DFT results

antifluorite Mg$_{2}$Sn | PBE | volume per atom: 26.3 A^3/atom [experimental value: volume = 25.80 Å³/atom (diffraction)]
Al2PAs (F-43m) | GFN1-xTB (tight binding) | G$_{H}$: 33.35 GPa | Young's modulus E in the Hill approximation: 86.15 GPa | Γ-point frequency of the computational cell's topmost phonon branch: 388.4 1/cm | energy per atom referenced to the R3m atomic arrangement: 0.215 meV/atom
CsCl-type ZrRu, +2.4% equibiaxial strain in (001), other strain components zero | PBEsol (remark: without LO-TO splitting) | highest-frequency Γ mode without LO–TO splitting: 169 1/cm
AlSb, uniaxial strain ∥ [110]: -0.8% | PBEsol | calculated minimum direct band gap: 1.232 eV [experimental value: unstrained AlSb (F-43m): smallest direct gap = 2.3 eV]
Ti$_{2}$NbVN$_{4}$ (C2/m, no. 12), biaxially strained by +3.6% in the (001) plane | GFN1-xTB (tight binding) | volume per atom: 8.6 A^3/atom
PbZrO$_{2}$Se (P4/mmm, no. 123) | PBEsol | lowest zone-centre optic mode frequency (negative when imaginary): -191.4 1/cm
Se (Pm$\bar{3}$m, no. 221), relaxed from Pm-3m | LDA | bulk elastic modulus: 87 GPa [experimental value: Se (hexagonal, P3121): bulk modulus = 7.9 GPa (piston displacement)]
Pb2ZrSnO6 (Fm-3m) | PBE | electron effective mass: 0.28 m₀
RuMn3N (C2) | r2SCAN+rVV10 (remark: not the ground state) | net spin moment: 1.38 Bohr magnetons per atom
Zn$_{6}$STe$_{5}$ (Cm, no. 8) | PW91 (remark: doubtful: it includes the strain energy of another functional's geometry) | formation enthalpy: -0.49 eV atom⁻¹
Cs$_{2}$SeBr$_{6}$ (Fm$\bar{3}$m, no. 225), uniaxial strain ∥ [111]: -2.4% | PBE+D3 | strain-induced change in total energy: 1.485 meV/atom | uniaxial stress σ (positive in tension): -0.546 GPa
LiInTe$_{2}$ (R$\bar{3}$m, no. 166) | PBEsol | volume per atom: 26.3 A^3/atom
HfWTi$_{3}$C$_{5}$ (R3m, no. 160), uniaxial strain ∥ [0001]: +3% | PET-OMAD-S (machine-learned potential) | strain-induced change in total energy: 9.928 meV/atom | uniaxial stress σ (positive in tension): 10.44 GPa
WTi$_{4}$CN$_{4}$ (P3m1) | PBE | net spin moment: 0.10 Bohr magnetons per atom
ordered Sn$_{0.5}$Si$_{0.5}$O$_{2}$ (Cmmm, no. 65), pressurized to 8 GPa | r2SCAN+rVV10 | lowest zone-centre optic mode frequency (negative when imaginary): 122.0 1/cm
I2InP2V (Pm) | r2SCAN (remark: doubtful: it includes the strain energy of another functional's geometry) | formation enthalpy: -0.18 eV atom⁻¹
CoFe (I4$_{1}$/amd, no. 141) | LDA | N(E) within ~0.2 eV of E$_{F}$: 1.565 states/eV per atom | average v$_{F}$: 2.166 10⁵ m/s | spin polarisation near the Fermi level: -9.93 % | largest atomic spin magnetic moment: 2.325 Bohr magnetons [experimental value: CoFe (Pm-3m): ordered moment = 2.8 μB (for Fe, ordered alloy, approximate, neutron diffraction and magnetization)]
Zn2SiO4 (I4/mmm) | PBE+U | electron effective mass: 0.28 m₀
In4Se3S (P3m1) | PBE+D3(BJ) | formation enthalpy: -0.50 eV atom⁻¹
Hf$_{3}$Mo$_{3}$C$_{2}$N$_{4}$ (P$\bar{3}$m1, no. 164), pressurized to 5 GPa | r2SCAN | volumetric strain: -1.758 %
InAlN2 (Cm), +1.2% uniaxial strain along [010] | r2SCAN | calculated minimum direct band gap: 1.618 eV [experimental value: Al0.5In0.5N (alloy, wurtzite, P63mc): optical gap = 2.56 eV (film, sputtered on sapphire, degenerate n-type 10^20-10^21 cm-3, Burstein-Moss shifted)]
MgCo$_{2}$O$_{4}$ (Pmmn, no. 59) | MACE-MPA-0 (machine-learned potential) | volume per atom: 10.0 A^3/atom
cubic K$_{2}$MnF$_{6}$ | r2SCAN (remark: doubtful) | reciprocal of the direction-averaged inverse hole effective mass: 6.875 m₀
ScCu$_{2}$InO$_{4}$ (P$\bar{3}$m1, no. 164), biaxially strained by -1.5% in the (0001) plane | r2SCAN | ε$_{⊥}$ (normal to the (0001) plane): 0.859 %